We ran hybrid DFT (HSE06) on AlGa3PAs3 [P3m1] and found that its unit-cell edge length a is 3.969 Å, its cell parameter along the c axis is 13.07 Å, its density is 4.581 g/cm3, its average nearest-neighbor distance ⟨d_NN⟩ is 2.423 Å and its closest atom–atom distance is 2.379 Å. When a substitutional Sb impurity at the Se site (Sb_{Se}) (site 4 of 4) in Zn3BeSe4 [R3m] (1 in 16) is calculated with DFT (r2SCAN), the unit-cell edge length a is 3.926 Å, the cell parameter along the c axis is 39.01 Å, the mean dopant–neighbour distance over the 4 closest atoms is 2.503 Å and the per-atom volume change ΔV/V_0 is 1.530 %. When Y2Pt8P [Cm] is calculated with DFT (r2SCAN), the unit-cell edge length a is 5.371 Å, the b is 17.19 Å and the cell parameter along the c axis is 4.259 Å. When Ir12TiHf3 [P4/mmm] is calculated with DFT (r2SCAN), the unit-cell edge length a is 3.922 Å and the cell parameter along the c axis is 15.67 Å. When CdMgSSe [P3m1] is calculated with DFT (r2SCAN), the unit-cell edge length a is 4.193 Å and the cell parameter along the c axis is 13.56 Å. We ran DFT (r2SCAN) on a substitutional Mo impurity at the Zn site (Mo_{Zn}) in wurtzite zinc selenide [P63mc] (1 in 18) and found that its unit-cell edge length a is 4.012 Å, its cell parameter along the c axis is 6.572 Å, its mean dopant–neighbour distance over the 4 closest atoms is 2.495 Å and its per-atom volume change ΔV/V_0 is 0.646 %. We ran DFT (r2SCAN) on Ba4GeTeI2 [P2/m] and found that its unit-cell edge length a is 8.692 Å, its b is 4.978 Å and its cell parameter along the c axis is 8.794 Å. We ran DFT (r2SCAN) on ZrSi2 [Cmcm] and found that its unit-cell edge length a is 3.687 Å, its b is 14.87 Å and its cell parameter along the c axis is 3.666 Å. In experiments on it, a = 3.72, b = 14.76, c = 3.67 Å (diffraction, on the paper's own axes). When As substituting for Te (site 2 of 3) in Zn3SeTe2 [Pmm2] (1 in 8) is calculated with DFT (r2SCAN), the unit-cell edge length a is 4.192 Å, the b is 12.61 Å, the cell parameter along the c axis is 5.886 Å, the mean dopant–neighbour distance over the 4 closest atoms is 2.411 Å and the per-atom volume change ΔV/V_0 is -2.250 %. We ran DFT (r2SCAN) on a substitutional Si impurity at the P site (Si_{P}) in NiAs-type aluminum phosphide (6.25% Si) and found that its unit-cell edge length a is 3.622 Å, its cell parameter along the c axis is 5.672 Å, its mean dopant–neighbour distance over the 6 closest atoms is 2.569 Å and its per-atom volume change ΔV/V_0 is 0.833 %. When a substitutional Bi impurity at the Pt site (Bi_{Pt}) in Pt3Co [Pm-3m] (1 in 24) is calculated with DFT (PBEsol), the unit-cell edge length a is 3.855 Å, the mean dopant–neighbour distance over the 12 closest atoms is 2.789 Å and the per-atom volume change ΔV/V_0 is 1.947 %. When Pt3SrSi2 [P63/mmc] is calculated with DFT (r2SCAN), the unit-cell edge length a is 4.189 Å and the cell parameter along the c axis is 14.66 Å.